- Mg2CdZnO4 (Pmm2): r²SCAN volume 10.5 Å³/atom
- TcNi (P4/mmm): AM05 volume 12.1 Å³/atom
- SrPdPt4 (P-6m2): GGA-PBEsol volume 18.2 Å³/atom
- Ti2Cl3IBr2 (Pm): optB88-vdW volume 27.4 Å³/atom
- InTaO4 (Cmcm): GGA-PBE volume 15.5 Å³/atom; vs experiment: InTaO4 (P2/c): volume = 11.98 Å³/atom (diffraction)
- Ca2Si2AsP2Br3 (Cm): PET-OMat-S (machine-learned potential) volume 27.3 Å³/atom
- ordered Hf0.5Zr0.5 (P-6m2): GGA-PBEsol volume 22.1 Å³/atom
- rock salt AlAs: GGA-PBE volume 18.7 Å³/atom; vs experiment: AlAs (F-43m): volume = 22.67 Å³/atom (diffraction)
- transjordanite (Ni2P): PET-OMat-S (machine-learned potential) volume 11.1 Å³/atom; vs experiment: volume = 11.17 Å³/atom (diffraction)
- Ga2ScN3 (Cm): GGA-PBE volume 12.7 Å³/atom
- Al2SiO5 (Cmcm): SevenNet-0 (machine-learned potential) volume 9.5 Å³/atom; vs experiment: Al2SiO5 (P-1): volume = 9.14 Å³/atom (diffraction)
- GeSi2N4 (Pm): SevenNet-l3i5+D3(BJ) (machine-learned potential) volume 11.1 Å³/atom
- TiMoN2 (P-3m1): GGA-PBE volume 9.9 Å³/atom
- InCu2Sb (P-6m2): PET-OMat-S (machine-learned potential) volume 19.1 Å³/atom
- ordered In0.4Al0.6As (R3m): PET-OMAD-S (machine-learned potential) volume 24.9 Å³/atom
- Hf2ZrSe3Te3 (Cm): PBE+D3(BJ) volume 26.7 Å³/atom
- PbFCl-type CaHBr: PBE+D3(BJ) volume 19.0 Å³/atom; vs experiment: volume = 19.62 Å³/atom (diffraction)
- In3GaSe3Te (P3m1): MACE-MPA-0+D3(BJ) (machine-learned potential) volume 29.8 Å³/atom
- bcc W: r²SCAN volume 15.9 Å³/atom; vs experiment: volume = 15.85 Å³/atom (diffraction)
- rhombohedral GeSe (R3m): rev-vdW-DF2 volume 23.0 Å³/atom; vs experiment: GeSe (Pnma): volume = 22.57 Å³/atom (diffraction)
- ordered Mg0.75Cd0.25O (C2/m): SevenNet-0 (machine-learned potential) volume 10.7 Å³/atom
- Sc3BiO4Se2 (Amm2): GGA-PBEsol volume 15.5 Å³/atom
- Rb2NaAgTi2O6 (C2): LDA+U volume 14.5 Å³/atom
- Sc2AlGaN4 (Cm): GGA-PBE volume 10.4 Å³/atom